Task: estimate the HISS result for C4H10N2O4 [Pccn] (-2% biaxial strain in the (010) plane).
Answer: computed minimum direct band gap 7.975 eV

Task: estimate the DFT-r2SCAN result for ordered CdHf0.5Zr0.5N2 [Cmmm].
Answer: volumetric mass density 9.175 g/cm³ and mean NN distance 2.301 angstrom

Task: estimate the DFT-PBEsol result for RuCu3Ga5 [I-4m2] (at 20 GPa).
Answer: reflectance (589 nm) 60.92 %, refractive index n (λ = 589 nm) 3.329, 589 nm extinction coefficient 3.916, refractive index n (λ = 193 nm) 1.185 and 193 nm extinction coefficient 2.231

Task: estimate the DFT-PBEsol result for NdCN2F [Cmcm].
Answer: atomic volume 12.3 Å³/atom

Task: estimate the DFT-r2SCAN result for titanium(IV) carbide (TiC) [P63/mmc] (at 8 GPa).
Answer: D(E) averaged from about 0.2 eV below to about 0.2 eV above E_F 0.233 states/eV per atom and mean magnitude of the group velocity on the Fermi surface 4.490 10⁵ m/s

Task: estimate the PBEsol+SOC result for CaEuFe4Si4 [Cmmm] (-1% biaxial strain in the (010) plane).
Answer: D(E) averaged from about 0.2 eV below to about 0.2 eV above E_F 1.315 states/eV per atom, maximum site-projected spin moment 6.311 μ_B and maximum magnitude of the site-projected orbital moment 0.532 μ_B

Task: estimate the r2SCAN+D3(BJ) result for C12H12S4 [P21/c] (remark: without LO-TO splitting).
Answer: maximum zone-center phonon frequency (no LO-TO splitting) 3116 cm⁻¹

Q: What does DFT-r2SCAN give for ordered Hg0.25Cd0.75Se [R3m]?
A: The atomic volume is 29.1 Å³/atom.

Task: estimate the DFT-PBEsol result for MgBeCd2Te4 [P3m1].
Answer: formation energy per atom -0.41 eV atom⁻¹

Q: What does DFT (LDA) give for ordered CdSe0.5Te0.5 [P4/nmm] (+1.5% uniaxial strain along [100])?
A: The D(E) averaged from about 0.2 eV below to about 0.2 eV above E_F is 0.413 states/eV per atom.

Q: What does AM05 give for ordered Cs0.5Rb0.5Br0.5I0.5 [P4/mmm] (-3% uniaxial strain along [100], other dimensions held)?
A: The direction-averaged optical dielectric constant is 2.740 and the n_avg (long-wavelength limit, mean over directions) is 1.655.

Q: What does PET-OMat-S (machine-learned potential) give for ordered BeGe0.5Si0.5As2 [I-4]?
A: The lowest optical phonon frequency at Γ (imaginary shown as negative) is 110.4 cm⁻¹.

Task: estimate the MACE-MPA-0 (machine-learned potential) result for ScAsO3 [R3m].
Answer: formation energy per atom -2.52 eV atom⁻¹

Task: estimate the r2SCAN+D3(BJ) result for 3R-Nb2CS2.
Answer: atomic volume 15.8 Å³/atom
Measurements on it find a volume of 15.76 Å³/atom (diffraction).

Q: What does DFT-r2SCAN give for In5AlSb3As3 [P3m1]?
A: The lowest optical phonon frequency at Γ (imaginary shown as negative) is 26.35 cm⁻¹.

Task: estimate the MACE-MPA-0 (machine-learned potential) result for Pb2BiNbO6 [C2/m] (remark: without LO-TO splitting).
Answer: maximum zone-center phonon frequency (no LO-TO splitting) 676 cm⁻¹

Q: What does rVV10 give for C16H6Cl2N4 [P21/c]?
A: The CBM effective mass is 2.30 m0.

Q: What does GFN1-xTB (tight binding) give for CrRu8 [I4/mmm] (remark: without LO-TO splitting)?
A: The maximum zone-center phonon frequency (no LO-TO splitting) is 226 cm⁻¹.

Task: estimate the AM05 result for SrAg3Al2 [P6/mmm] (-1.5% uniaxial strain along [0001]).
Answer: atomic volume 20.1 Å³/atom

Task: estimate the PET-OMAD-S (machine-learned potential) result for CaAuAs [P-6m2].
Answer: atomic volume 22.1 Å³/atom

Q: What does r2SCAN+rVV10 give for Sc5Pt4Li [P4/mmm] (-2.4% biaxial strain in the (001) plane)?
A: The computed energy band gap is 0.00 eV.

Task: estimate the BEEF-vdW result for RuCo4NiAl2 [R-3m].
Answer: D(E) averaged from about 0.2 eV below to about 0.2 eV above E_F 0.741 states/eV per atom, spin polarisation near the Fermi level -40.91 % and maximum site-projected spin moment 1.416 μ_B

Q: What does DFT-PBEsol give for Ta8Ru3Zn [P4/mmm] (at 4 GPa)?
A: The D(E) averaged from about 0.4 eV below to about 0.4 eV above E_F is 0.718 states/eV per atom.

Q: What does DFT-PBEsol give for KAgO2 [C2/m]?
A: The formation energy per atom is -0.72 eV atom⁻¹.

Task: estimate the DFT (LDA) result for ordered Zr0.5Ti0.5O2 [P21] (+1.12% shear strain between [010] and [001]).
Answer: computed minimum direct band gap 2.627 eV
In the lab, unstrained Zr0.5Ti0.5O2 (alloy, Pbcn) shows a band gap of 3.65 eV (diffuse reflectance at room temperature).

Q: What does M06-HF give for Cu2ZnSnS2Se2 [C2]?
A: The computed energy band gap is 6.38 eV.

Task: estimate the DFT-r2SCAN result for Sr2ZrNbO6 [C2/m].
Answer: K_0 169 GPa

Q: What does AM05 give for delta-AuSn [P63/mmc] (-2% biaxial strain in the (0001) plane)?
A: The atomic volume is 22.3 Å³/atom.
Experimentally, unstrained AuSn (P63/mmc) has a volume of 22.35 Å³/atom (diffraction).

Q: What does DFT-r2SCAN give for La2Cu2Zn [Immm]?
A: The formation energy per atom is -0.22 eV atom⁻¹.

Q: What does DFT-r2SCAN give for Ti5Co4Ag [P4/mmm] (+1.5% uniaxial strain along [110])?
A: The D(E) averaged from about 0.2 eV below to about 0.2 eV above E_F is 0.624 states/eV per atom, the spin polarisation near the Fermi level is 56.56 % and the maximum site-projected spin moment is 1.252 μ_B.

Q: What does DFT-PBEsol give for Sr8AuN4 [R-3m] (+3.6% shear strain between [11-20] and [0001])?
A: The computed energy band gap is 0.00 eV.

Task: estimate the DFT-HSE06 result for Al2Ga3N3As2 [C2].
Answer: shortest Ga–neighbor distance in the first coordination shell 1.996 angstrom and d_max from Ga to its first coordination shell 2.030 angstrom